mBEEF gives Fe₂InGe [Fm3̄m] (remark: not the ground state; doubtful) a mean atomic volume of 14.3 Å³/atom.
PET-OMAD-S+D3(BJ) (machine-learned potential) predicts that Cd₇S₆Se [R3m] has a mean atomic volume of 24.5 Å³/atom.
SevenNet-l3i5+D3(BJ) (machine-learned potential) predicts that ordered Cd₀.₂₅Zn₀.₇₅S₀.₇₅Se₀.₂₅ [Pmm2] has a mean atomic volume of 21.6 Å³/atom.
DFT-r2SCAN predicts that TiGe [Immm] has a mean atomic volume of 16.6 Å³/atom.
optB86b-vdW predicts that LaCuGa₂Al₄ [P4/mmm] has a mean atomic volume of 18.6 Å³/atom.
DFT-PBEsol predicts that Ga₃P₂As [I4̄m2] ((001) plane strained biaxially by -3%) has a mean atomic volume of 20.2 Å³/atom.
r2SCAN+SOC gives YHf₂N₃ [P3̄m1] a mean atomic volume of 12.4 Å³/atom.
SevenNet-0 (machine-learned potential) predicts that ordered Ga₀.₄Al₀.₆P₀.₂Sb₀.₈ [R3m] has a mean atomic volume of 28.0 Å³/atom.
vdW-DF3-opt1 gives Au2CuSi [P4/mmm] a mean atomic volume of 15.4 Å³/atom.
DFT-PBEsol predicts that MoFe2Rh [I4/mmm] has a mean atomic volume of 12.2 Å³/atom.
In experiments on YNbO4 (C2/c), the volume is 12.36 Å³/atom (diffraction). DFT-PBEsol predicts that YNbO4 [C2/m] has a mean atomic volume of 15.1 Å³/atom.
DFT (LDA) gives TaPd₂Ni [P4/mmm] a mean atomic volume of 13.8 Å³/atom.
In the lab, LaNbO4 (C2/c) shows a volume of 13.95 Å³/atom (diffraction). DFT-r2SCAN gives LaNbO₄ [Cmc2₁] a mean atomic volume of 13.7 Å³/atom.
optB88-vdW gives AgAuN₄Te₂ [P1̄] (uniaxial [010] strain of +1.5%) a mean atomic volume of 27.2 Å³/atom.
GFN1-xTB (tight binding) gives ordered Si₀.₅Ge₀.₂₅Sn₀.₂₅ [Fmm2] a mean atomic volume of 25.9 Å³/atom.
DFT-PBEsol gives ordered In₀.₆Ga₀.₄As [R3m] ((0001) plane strained biaxially by -1.5%) a mean atomic volume of 25.4 Å³/atom.
DFT-r2SCAN gives Co₄SbAs₃S₄ [P1] a mean atomic volume of 14.9 Å³/atom.
HISS+SOC predicts that Ti3Ir2Pt [P4/mmm] has a mean atomic volume of 14.8 Å³/atom.
r2SCAN+D3(BJ)-ATM+SOC predicts that Cd2Hg2ZnTe5 [R3m] has a mean atomic volume of 33.4 Å³/atom.
DFT-r2SCAN gives ZrGe₂O₆ [P3̄1m] a mean atomic volume of 10.5 Å³/atom.
DFT-PBEsol gives ZnAl₂SiO₆ [R3] a mean atomic volume of 8.7 Å³/atom.
optB88-vdW predicts that ordered Sn₀.₅Ge₁.₅O₃ [R3] (external pressure of 1 GPa) has a mean atomic volume of 14.2 Å³/atom.
DFT-PBEsol predicts that InSb₃P₂As₂ [Cm] has a mean atomic volume of 26.3 Å³/atom.
DFT (LDA) predicts that CsKNaSb [P3̄m1] has a mean atomic volume of 37.8 Å³/atom.
DFT-r2SCAN predicts that CaZrN₂ [R3̄m] (external pressure of 4 GPa) has a mean atomic volume of 13.0 Å³/atom.
r2SCAN+SOC gives Nb₂Pd₃ [Immm] a mean atomic volume of 15.9 Å³/atom.
TM gives LaInOSe₂ [Aem2] a mean atomic volume of 22.6 Å³/atom.
r2SCAN+D4 gives ordered CsCuClI₀.₅Br₀.₅ [Amm2] a mean atomic volume of 31.5 Å³/atom.
In experiments on SiC (R3m), the volume is 10.33 Å³/atom (diffraction). DFT-r2SCAN gives SiC [P3m1] a mean atomic volume of 10.3 Å³/atom.
DFT-HSE06 gives Li2Tl2STeSe2 [P1] a mean atomic volume of 27.8 Å³/atom.
DFT (LDA) gives AlB₂ [P6/mmm] a mean atomic volume of 8.2 Å³/atom.
DFT-HSE06 gives V₅Zn [Cmmm] a mean atomic volume of 13.3 Å³/atom.